DFT results

formula & symmetry & case & theory & remark & result & experimental value \\
\hline
Ti$_5$TaAl$_6$ & Cmmm & - & r2SCAN+D3(BJ)-ATM & - & electronic DOS in a window of about ±0.4 eV centered on the Fermi energy 0.702 states/eV per atom & - \\
Ga$_2$Ge$_2$O$_7$ & P2$_1$/c & (010) surface plane, 14.6 Å film & DFT (LDA) & - & ionisation energy 8.0 eV & - \\
Zr4N3 & I4/mmm & (100) surface, 11.4 Å film & DFT (r2SCAN) & - & electronic DOS in a window of about ±0.2 eV centered on the Fermi energy 0.468 states/eV per atom & - \\
Cs$_2$PbSn$_2$Te$_4$ & C2/m & - & PET-MAD-S 1.6 (machine-learned potential) & without LO-TO splitting & top zone-centre optical mode 156 cm⁻¹ & - \\
CaGa$_2$SiN$_4$ & I-42m & neutral N self-interstitial, 32-atom cell, from the pure elements & DFT (LDA) & doubtful: it includes the strain energy of another functional's geometry & E$_{form}$ 3.0 eV & - \\
Ti$_5$Te$_4$ & I4/m & Co replacing Ti (7-fold site), 1 in 15 & DFT (LDA) & doubtful: it includes the strain energy of another functional's geometry & substitution energy E$_{sub}$ 1.6 eV & - \\
Ti$_6$PtGe$_2$ & P-62m & - & DFT (PBEsol) & - & heat of formation -0.7 eV atom⁻¹ & - \\
Ir3Zn & Imm2 & (100) surface, 8.2 Å film & MGGAC & - & electronic DOS in a window of about ±0.2 eV centered on the Fermi energy 0.867 states/eV per atom & - \\
Si$_2$GeSn & Fmm2 & (010) surface plane, 14.5 Å film, hydrogen-capped & DFT (r2SCAN) & - & calculated band gap E$_g$ 0.5 eV & - \\
LaH$_2$Cl & R-3m & two-dimensional crystal, 3 layers & r2SCAN+D3(BJ) & doubtful: the cell may not be fully relaxed & cleaving energy 0.2 J m⁻² & - \\
Hf2Rh6C & Fm-3m & (111) surface, 4.6 Å film & HSE12 & - & calculated band gap E$_g$ 0.0 eV & - \\
Ti$_3$Ni$_4$ & R-3 & Hf replacing Ti, 1 in 12 & DFT (r2SCAN) & - & a-axis lattice constant 11.22 Å; cell length c 5.016 Å; mean distance between the dopant and its 10 nearest neighbours 2.694 Å; relative change in mean atomic volume 1.409 % & - \\
Mn$_3$CrFe$_3$Co$_4$Si$_5$ & R3m & - & MACE-MPA-0 (machine-learned potential) & - & single-crystal elastic constant C44 88.55 GPa; largest normal-mode wavenumber at the simulation cell's Brillouin-zone center 353.1 cm⁻¹; ΔE$_{mix}$ vs. R3m Mn$_3$Cr$_5$Fe$_3$Si$_5$ and R3m Mn$_3$Fe$_3$Co$_5$Si$_5$ 2.592 meV/atom; Hill-averaged Poisson ratio 0.265; polycrystalline longitudinal sound velocity 6.732 km s⁻¹; aggregate shear-wave velocity V$_S$ 3.808 km s⁻¹ & - \\
Ag3O4 & P21/c & (010) surface, 9.2 Å film & DFT (r2SCAN) & - & E$_{vac}$ − E$_F$ 6.2 eV & - \\
Cr3Si-type Mo$_3$Pt & - & As replacing Pt, 25% As & DFT (r2SCAN) & - & electronic DOS in a window of about ±0.4 eV centered on the Fermi energy 0.764 states/eV per atom & - \\
InCu$_3$Ga$_4$O$_8$ & Pmm2 & Si replacing Ga (site 1 of 2), 1 in 8 & DFT (r2SCAN) & - & substitution energy E$_{sub}$ -1.3 eV & - \\
CoIn & P6/mmm & Zn replacing In (site 2 of 2), 1 in 18 & PBEsol+DMFT & - & maximum dynamically screened moment of a d shell in the paramagnetic state 0.686 μ_B; largest instantaneous d-shell moment m$_{inst}$ 1.504 μ_B & - \\
tetradymite Bi$_2$Te$_2$S & - & Si replacing S, 25% Si & HSE06+D3(BJ) & - & calculated largest spacing between adjacent energy levels near the Fermi level 0.290 eV & undoped Bi2Te2S (R-3m): band gap = 0.22 eV (polycrystal, from the Seebeck coefficient against temperature) \\
Ta$_3$InB$_2$ & P6$_3$/mmc & Nb replacing Ta (3-fold site), 1 in 18 & vdW-DF3-opt2 & - & electronic DOS in a window of about ±0.4 eV centered on the Fermi energy 0.299 states/eV per atom & - \\
CoAl$_{11}$ & P-3m1 & neutral Al-on-Co antisite, 48-atom cell & HSE12s & - & electronic DOS in a window of about ±0.4 eV centered on the Fermi energy 0.370 states/eV per atom; degree of spin polarisation around E$_F$ -2.45 %; largest atomic spin magnetic moment 1.718 μ_B & - \\
Ag$_3$Cu$_2$ & R-3m & neutral vacant Cu site, 35-atom cell & DFT (r2SCAN) & - & electronic DOS in a window of about ±0.4 eV centered on the Fermi energy 0.274 states/eV per atom & - \\
FePt$_2$Ni$_8$ & C2/m & (100) surface plane, 12.3 Å film & HISS & doubtful: the cells may be in different spin or electronic states, so their differences needn't come from the stated change & magnetic moment 1.0 μB/atom & - \\
Cu2Ga2TeS3 & C2 & - & WC & - & calculated band gap E$_g$ 0.5 eV & - \\
Y$_{16}$Sc$_3$Al$_5$O$_{36}$ & P1 & - & DFT (PBEsol) & - & volume per atom 14 Å³/atom & - \\